DFT results

* CN (Pnnm, no. 58), +1% [010] uniaxial strain, lateral dimensions fixed: B3LYP (remark: without LO-TO splitting) top optical phonon 1354 cm⁻¹ [measured: unstrained CN (Pbca): highest zone-centre phonon 2340 cm⁻¹ (20 K, Raman spectroscopy)]
* Sn2SeTe (R-3m, no. 166), constrained to the Pb2SeTe lattice: PET-OMat-S (machine-learned potential) lowest optical phonon at the zone centre (negative if imaginary) -67.31 cm⁻¹